Calculated properties

POBr3 in Pnma, (010) surface
functional: r2SCAN+rVV10
specific surface energy: 0.11 J/m²

rhombohedral Ba<sub>8</sub>V<sub>7</sub>O<sub>22</sub> in R-3m
functional: r²SCAN
maximum local magnetic moment: 1.66 Bohr magnetons
magnetization: 0.02 T
energy by which FM order is favored over the best competing order: -3 meV per magnetic atom

orthorhombic YNi<sub>5</sub>B<sub>2</sub> in Immm
functional: r²SCAN
formation energy: -0.43 eV atom⁻¹

orthorhombic CaInBr<sub>3</sub> in Cmcm
functional: AMSET without the carriers' screening of phonons (r2SCAN's bands fitted to HSE06's, with spin-orbit coupling)
n-type carrier mobility at 900 K computed with AMSET: 1 cm²/(V s)
maximum n-type power factor at 900 K (AMSET): 2.8 μW/(cm K²)
Seebeck coefficient calculated with AMSET at 900 K and an electron concentration of 10¹⁹ cm⁻³: -537 μV K⁻¹
zT_max (n-type, 900 K, assumed κ<sub>lat</sub>): 0.22
μ<sub>e</sub> (AMSET, 900 K, second-best axis): 0.0 cm²/(V s)
polar optical phonon scattering rate of electrons in the pure crystal at 900 K: 1640.1 per ps

orthorhombic Ir<sub>11</sub>Zn<sub>6</sub>B<sub>5</sub> in Pmm2
functional: r²SCAN
B<sub>0</sub>: 253 GPa

tetragonal Sc<sub>2</sub>MoGe<sub>2</sub> in P4/mbm
functional: r²SCAN
magnetic moment: 0.00 μB/atom

hexagonal BaAu<sub>5</sub>(21-32) surface in P6/mmm
functional: r2SCAN+rVV10
specific surface energy: 1.01 J/m²

Y2O2Se in I4/mmm
functional: r2SCAN+rVV10
crystal density: 5.51 g/cm³
energy above the lowest-energy combination of other phases: 45 meV atom⁻¹
crystal binding energy relative to isolated atoms: 6.84 eV atom⁻¹

triclinic ZnBiAs in P1, gap: HSE06
functional: Meep, on r2SCAN
mask's best-focus shift between two pitches: 14.7 nm
dense L/S contrast of the mask: 92.6 %

Ba2InTaO6 in Fm-3m
functional: r2SCAN0
total (electronic + ionic) dielectric constant: 23.8
experiment: static permittivity 37.2 (ceramic, microwave frequency)

monoclinic BiIn<sub>2</sub>O<sub>5</sub>(10-1) surface in C2/c
functional: r²SCAN
specific surface energy: 0.65 J/m²

monoclinic Zr<sub>2</sub>Se<sub>3</sub> in C2/m
functional: r2SCAN+rVV10
cell volume per atom: 22.9 Å3/atom

Pd4S in P-421c
functional: r²SCAN
B<sub>0</sub>: 157 GPa

cubic GaTa<sub>4</sub>Te<sub>4</sub>Se<sub>4</sub>(100) surface in F-43m
functional: r²SCAN
specific surface energy: 0.26 J/m²

tetragonal Cu<sub>4</sub>HfTe<sub>4</sub> in I-42m, gap: HSE06, wavelength: 800, thickness: 500
functional: r2SCAN with independent particles and HSE06's gap, at long wavelengths
index of refraction n(λ → ∞) at the independent-particle level: 3.042
Δn(ω→0) in the IPA: 0.029

orthorhombic germanium monosulfide
functional: HSE06+D3
theoretical band gap E<sub>g</sub>: 1.78 eV
experiment: band gap 1.8 eV (orthorhombic)

orthorhombic Ba(BF<sub>4</sub>)F in Pmn2<sub>1</sub>
functional: r²SCAN
magnetic moment: 0.00 μB/atom

Pd5In2 in Ibam
functional: r²SCAN
cell volume per atom: 16.8 Å3/atom

orthorhombic MgCuSb in Pnma
functional: r²SCAN
magnetic moment: 0.00 μB/atom

Sr9Sn3N2 in P-3m1
functional: HSE06
crystal density: 4.43 g/cm³
energy above the lowest-energy combination of other phases: -14 meV atom⁻¹

hexagonal Sc<sub>3</sub>GaN<sub>2</sub> in P6<sub>3</sub>/mmc
functional: r²SCAN
B<sub>0</sub>: 138 GPa

schafarzikite-type NiSb<sub>2</sub>O<sub>4</sub>
functional: r2SCAN+U
crystal density: 5.75 g/cm³
energy above the lowest-energy combination of other phases: -28 meV atom⁻¹

orthorhombic Cu<sub>2</sub>GeTe<sub>2</sub>Se(001) surface in Cmc2<sub>1</sub>
functional: r2SCAN+rVV10
specific surface energy: 0.41 J/m²

cubic GaV<sub>4</sub>S<sub>8</sub>
functional: r²SCAN
modulus of elasticity in shear: 51 GPa
Young's modulus of elasticity: 126 GPa

hexagonal zirconium monotelluride in P-6m2
functional: r²SCAN
cell volume per atom: 24.3 Å3/atom
experiment: volume 23.68 Å³/atom (diffraction)

tetragonal BaMgSbF in P4/nmm
functional: G₀W₀@r2SCAN (with r2SCAN's spin-orbit coupling added)
theoretical difference between the direct and fundamental band gaps (G0W0+SOC): 0.00 eV

Ti4Ga5Al in P4/m, (121) surface
functional: r²SCAN
specific surface energy: 1.57 J/m²

monoclinic Sc<sub>6</sub>GeS<sub>3</sub> in C2/m
functional: linear response in r2SCAN
e-ph coupling parameter λ from the r²SCAN meta-GGA: 0.32

trigonal Lu<sub>2</sub>UO<sub>6</sub> in P321, temperature: 900, carriers: electrons, doping: 19
functional: r²SCAN
n-type power factor anisotropy at 900 K (AMSET, best-axis peak over worst-axis value at the same doping): 255.6
zT_max (n-type, 900 K, assumed κ<sub>lat</sub>): 0.03
deformation potential constant E<sub>1</sub> for electrons: 0.7 eV
electronic contribution to the dielectric constant as entered in AMSET: 4.4
static dielectric constant used in AMSET: 14.0
effective polar phonon frequency in energy units: 60 meV

orthorhombic cobalt chromate in Cmcm
functional: r2SCAN+U, with HSE06's ε∞
total (electronic + ionic) dielectric constant: 8.4

Ca<sub>3</sub>Tm<sub>2</sub>Ge<sub>3</sub>O<sub>12</sub> garnet
functional: DD-RSH-CAM
remark: 4f levels left out
theoretical smallest vertical gap relative to the band gap E<sub>g</sub>, both from DD-RSH-CAM: 0.00 eV

trigonal Fe<sub>5</sub>Si in P-3m1
functional: r²SCAN
ratio of the second-largest to the largest principal plasma energy: 1
planar-surface α<sub>s</sub>: 39 %
daylight transmittance at a film thickness of 10 nm: 29 %
plasmonic quality factor −ε<sub>1</sub>/ε<sub>2</sub> at 633 nm: 0.38
optical reflectivity at a wavelength of 633 nm: 61 %
reflectance contrast between polarisations at 633 nm: 2 points